First-principles data

PBEsol run on hexagonal HfN in No. 194, +1.5% equibiaxial strain in (0001) (remark: doubtful: the k-mesh, or the interpolation on it, may be too coarse) finished: density of states within about 0.2 eV of the Fermi level = 0.249 states/eV per atom, mean Fermi velocity = 5.173 10⁵ m/s
r2SCAN run on orthorhombic ordered In0.5Ga0.5Se0.25Te0.75 in No. 42, +1.5% equibiaxial strain in (100) finished: hole mass (harmonic mean over directions) = 0.383 m_e, energy relative to the unstrained cell = 1.333 meV/atom, mean in-plane stress, positive in tension = 0.507 GPa
LDA run on monoclinic InAl2AsSb2 in No. 8 finished: volume = 27.8 Å³/atom
PBE run on BaZnAsF in P4/nmm, on the lattice of BaZnPF finished: mean distance to the nearest neighbour = 2.596 Å, mean distance from the As site to its 4 nearest neighbours = 2.578 Å
PBEsol run on trigonal CoNi5O6 in No. 164, +2.4% equibiaxial strain in (0001) finished: lattice constant a = 2.973 Å, lattice constant c = 14.02 Å, density = 6.939 g/cm³, mean distance to the nearest neighbour = 2.073 Å, shortest distance from Co to its first shell of neighbours = 2.103 Å, longest distance from Co to its first shell of neighbours = 2.103 Å
GFN1-xTB (tight binding) run on monoclinic ordered WSe1.5S0.5 in No. 6 finished: energy relative to the Cm order = 2.452 meV/atom
PBEsol run on trigonal Cs2RbGe3I9 in No. 164, lattice parameters set to Cs2RbSn3I9 values finished: theoretical band gap = 1.00 eV
PET-OMAD-S (machine-learned potential) run on rhombohedral YSc3As4 in No. 166 finished: lowest optical phonon at the zone centre (negative if imaginary) = 88.74 cm⁻¹
LDA run on TaWTe4 in P-6m2 finished: density of states within about 0.2 eV of the Fermi level = 0.571 states/eV per atom
PBEsol run on W2MoS3Se3, 2D form (remark: doubtful) finished: ionization energy = 5.35 eV
PBEsol run on K5AgS3 in P-62m, on the lattice of K5AgSe3 finished: mean distance to the nearest neighbour = 2.909 Å, mean distance from the S site to its first shell of neighbours = 2.509 Å
AM05 run on Hf2N in P42/mnm, +3.6% biaxial strain in the (001) plane, other dimensions held finished: density of states within about 0.2 eV of the Fermi level = 0.440 states/eV per atom
r2SCAN run on tetragonal ordered Sc0.75Ga0.25N in No. 123, [100], [001] shear strain component = +3.6% finished: energy relative to the unstrained cell = 7.587 meV/atom, shear stress = 6.158 GPa
HSE06 run on triclinic ordered Ti0.5Hf0.5SnO4 in No. 2 finished: theoretical band gap = 3.76 eV
PBE run on orthorhombic ordered CdSe0.5S0.5 in No. 31, +0.5% equibiaxial strain in (001) finished: lattice constant a = 4.309 Å, lattice constant b = 8.632 Å, lattice constant c = 6.014 Å, density = 4.986 g/cm³, mean distance to the nearest neighbour = 2.600 Å, shortest distance from Se to its first shell of neighbours = 2.673 Å
PET-OMAD-S+D3(BJ) (machine-learned potential) run on SnGeS2Se2 in Pm, +2.4% uniaxial strain along [001] (remark: without LO-TO splitting) finished: top optical phonon = 320 cm-1
EAM (force field) run on orthorhombic Fe3CoPt4Ni4 in No. 25 finished: volume = 12.0 Å³/atom
PBEsol run on Ti2CN in Cmmm finished: density of states within about 0.4 eV of the Fermi level = 0.311 states/eV per atom
PW91 run on cubic ordered Mg0.75Zn0.25O in No. 221 finished: theoretical smallest direct gap = 3.478 eV
PBEsol run on HfTiN2 in P-6m2 (remark: without LO-TO splitting) finished: top optical phonon = 691 cm-1
vdW-DF-cx run on hexagonal WS2 in No. 194 finished: lowest optical phonon at the zone centre (negative if imaginary) = 26.79 cm⁻¹
HSE06@PBE run on Hf3GeO8 in Cmmm, at 9 GPa finished: theoretical band gap = 2.99 eV
SevenNet-0 (machine-learned potential) run on BSbO4 in P3121 finished: elastic constant C44 = 27.48 GPa, Poisson's ratio (Hill average) = 0.240, longitudinal speed of sound in a polycrystal = 4.106 km/s, transverse speed of sound in a polycrystal = 2.401 km/s, elastic Debye temperature = 344.2 K
TPSS run on CsCl-type NiAl, lattice parameters set to IrAl values finished: net moment = 0.00 μB/atom
PBE run on tetragonal Sr3Ru2SnO9 in No. 123 (remark: doubtful) finished: largest spin moment on one atom = 1.416 μB
GLLB-SC run on rhombohedral ordered Mg0.5Cd0.5S0.5Se0.5 in No. 160, uniaxial strain ε = +2.25% along [11-20] finished: hole mass (harmonic mean over directions) = 0.505 m_e
PBEsol run on tetragonal TiO2 in No. 141, lattice parameters set to HfO2 values (remark: without LO-TO splitting) finished: top optical phonon = 474 cm-1; vs measured: unstrained TiO2 (rutile, P42/mnm): highest zone-centre phonon = 826 cm⁻¹ (Raman-active B2g mode)
PBEsol run on hexagonal Ti in No. 191 finished: density of states within about 0.2 eV of the Fermi level = 0.962 states/eV per atom, mean Fermi velocity = 2.347 10⁵ m/s, shear modulus (Hill average) = 64.29 GPa, Young's modulus (Hill average) = 163.6 GPa, energy relative to the hcp structure = -13.83 meV/atom, Poisson's ratio (Hill average) = 0.273; vs measured: shear modulus = 60 GPa (polycrystal, resonant ultrasound), Young's modulus = 152 GPa (polycrystal, resonant ultrasound); Ti (hcp, P63/mmc): Poisson's ratio = 0.321
PBE run on Ru7Co in Pmmm, +2.4% biaxial strain in the (001) plane finished: net moment = 0.18 μB/atom
LDA (VWN) run on Fe5Co2PtNi2 in P4/mmm, at 6 GPa finished: density of states within about 0.2 eV of the Fermi level = 1.168 states/eV per atom, spin polarisation near the Fermi level = -71.91 %, largest spin moment on one atom = 2.768 μB
SevenNet-l3i5 (machine-learned potential) run on cubic Pr3CdC in No. 221 finished: longitudinal speed of sound in a polycrystal = 4.125 km/s, transverse speed of sound in a polycrystal = 2.151 km/s, elastic Debye temperature = 236.9 K
PBEsol run on HfGe2Si3N8 in Pm, +1.6% biaxial strain in the (100) plane finished: theoretical smallest direct gap = 2.671 eV